First-principles data

DFT-PBEsol run on C5 Ti2 W1 Zr2 (R3m), R3m ordering, 12% unlike pairs finished: transverse acoustic velocity vT in polycrystalline form = 4.966 km/s, Debye temperature derived from elastic moduli = 734.4 K
vdW-DF3-opt2 run on Ba1 Hf1 S4 Sr1 (Cmmm), -0.5% isotropic strain within the (001) plane (remark: doubtful) finished: average electron effective mass = 0.25 mₑ
PBEsol+U run on Cr1 Rb1 Se2 (R-3m), ferromagnetic alignment finished: magnetization M = 0.75 μB per atom
rVV10 run on C13H16Ru (P-1), at 4 GPa finished: atomic volume = 7.2 A^3/atom [measured: C13H16Ru (P-1) at ambient pressure: volume = 8.54 Å³/atom (100 K, diffraction)]
PBEsol+D3 run on CH4N2Te (Pnma) finished: average electron effective mass = 1.30 mₑ
hybrid DFT (HSE06) run on R-Nb2O5, -1% isotropic strain within the (010) plane finished: first-shell O bond distance (max.) = 2.164 Å, strain component in the direction normal to (010) = 0.687 %
DFT-PBEsol run on TiAu2In (P4/mmm) finished: DOS within ~0.2 eV of EF = 0.584 states/eV per atom, avg. Fermi velocity vF = 5.325 10⁵ m/s, spin polarisation of the electronic states near the Fermi level = 6.92 %, largest local magnetic moment (spin contribution) = 0.621 μ_B
PBEsol+D3(BJ) run on Cu4 Mg3 Sn1 (I4/mmm) finished: computed bandgap = 0.00 eV
DFT (r2SCAN) run on Ti5Ru6 (Immm), +2% biaxial strain in the (100) plane, other dimensions held finished: computed bandgap = 0.00 eV
r²SCAN+D3(BJ) run on FeNb2S6 (Cm), -0.8% uniaxial strain along [010] finished: computed minimum direct band gap = 1.283 eV
BEEF-vdW run on Al3 Co2 Fe3 (R3m), at a pressure of 12 GPa finished: magnetization M = 0.41 μB per atom
DFT (r2SCAN) run on O5 V2 (Pbam), shear strain of +1.5% between the [010] and [001] directions finished: average electron effective mass = 1.01 mₑ
PBEsol+DMFT run on Ag3 Nb1 (Fm-3m) finished: computed bandgap = 0.00 eV
DFT-PBEsol run on Al1 Ni1 Ta6 (Pm-3) finished: ν (Hill average) = 0.309, longitudinal sound speed in the polycrystalline material = 4.662 km/s, transverse acoustic velocity vT in polycrystalline form = 2.450 km/s, Debye temperature derived from elastic moduli = 320.4 K
HSE06+D3(BJ) run on NbVBr6 (P-31m), on the lattice of NbVI6 finished: computed bandgap = 1.42 eV
DFT (r2SCAN) run on BaNbP2 (R-3m) finished: length of lattice vector a = 3.799 Å, unit cell dimension c = 21.68 Å, theoretical density = 5.371 g/cm^3, average distance from each atom to its closest neighbor = 2.728 Å